Calculated properties

Calculations on MgRh2Zn (P4/mmm, tetragonal) with DFT (r2SCAN) (remark: metallic, and in good metals electrons carry most of the heat) yield an electronic thermal conductivity by Wiedemann Franz at 300 K of 120 W/(m K), a bulk over shear modulus of 2.15, a longitudinal sound speed of 5.41 km/s, a transverse sound speed of 2.90 km/s, a mean sound speed of 3.24 km/s, a Debye temperature of 401 K and a minimum lattice thermal conductivity of 1.1 W/(m K).
Calculations on ScPt6Zn (P4/mmm, tetragonal) with DFT (r2SCAN) (remark: metallic, and in good metals electrons carry most of the heat) yield an electronic thermal conductivity by Wiedemann Franz at 300 K of 40 W/(m K), a bulk over shear modulus of 2.52, a longitudinal sound speed of 4.46 km/s, a transverse sound speed of 2.27 km/s, a mean sound speed of 2.54 km/s, a Debye temperature of 305 K and a minimum lattice thermal conductivity of 0.81 W/(m K).
With DFT (r2SCAN), we obtain for Ti3Al (I4/mmm) (remark: metallic, and in good metals electrons carry most of the heat) an electronic thermal conductivity by Wiedemann Franz at 300 K of 16 W/(m K), a bulk over shear modulus of 1.68, a longitudinal sound speed of 6.86 km/s, a transverse sound speed of 3.95 km/s, a mean sound speed of 4.39 km/s, a Debye temperature of 510 K and a minimum lattice thermal conductivity of 1.3 W/(m K). Experiment gives Ti3Al (P63/mmc) a Debye temperature of 495 K (polycrystal, calorimetric, specific heat).
Calculations on FePt2Cu (P4/mmm) with DFT (r2SCAN) (remark: metallic, and in good metals electrons carry most of the heat) yield an electronic thermal conductivity by Wiedemann Franz at 300 K (PBEsol) of 37 W/(m K), a bulk over shear modulus of 2.53, a longitudinal sound speed of 4.67 km/s, a transverse sound speed of 2.38 km/s, a mean sound speed of 2.66 km/s, a Debye temperature of 332 K and a minimum lattice thermal conductivity of 0.92 W/(m K).
With DFT (r2SCAN), we obtain for La2Cu7Ga3 (P2/m, monoclinic) (remark: metallic, and in good metals electrons carry most of the heat) an electronic thermal conductivity by Wiedemann Franz at 300 K of 32 W/(m K), a bulk over shear modulus of 2.25, a longitudinal sound speed of 4.58 km/s, a transverse sound speed of 2.42 km/s, a mean sound speed of 2.71 km/s, a Debye temperature of 317 K and a minimum lattice thermal conductivity of 0.81 W/(m K).
With DFT (r2SCAN), we obtain for Y3AgAl3Si2 (P-62m, hexagonal) (remark: metallic, and in good metals electrons carry most of the heat) an electronic thermal conductivity by Wiedemann Franz at 300 K of 14 W/(m K), a bulk over shear modulus of 1.69, a longitudinal sound speed of 5.84 km/s, a transverse sound speed of 3.36 km/s, a mean sound speed of 3.73 km/s, a Debye temperature of 410 K and a minimum lattice thermal conductivity of 0.95 W/(m K).
Calculations on Nb3Se4 (P63/m) with DFT (r2SCAN) (remark: metallic, and in good metals electrons carry most of the heat) yield an electronic thermal conductivity by Wiedemann Franz at 300 K of 1.9 W/(m K), a bulk over shear modulus of 1.71, a longitudinal sound speed of 4.63 km/s, a transverse sound speed of 2.66 km/s, a mean sound speed of 2.95 km/s, a Debye temperature of 313 K and a minimum lattice thermal conductivity of 0.70 W/(m K).
Calculations on Tb3ReB7 (Cmcm, orthorhombic) with DFT (r2SCAN) (remark: metallic, and in good metals electrons carry most of the heat) yield an electronic thermal conductivity by Wiedemann Franz at 300 K of 5.1 W/(m K), a bulk over shear modulus of 1.23, a longitudinal sound speed of 6.27 km/s, a transverse sound speed of 3.91 km/s, a mean sound speed of 4.31 km/s, a Debye temperature of 561 K and a minimum lattice thermal conductivity of 1.5 W/(m K).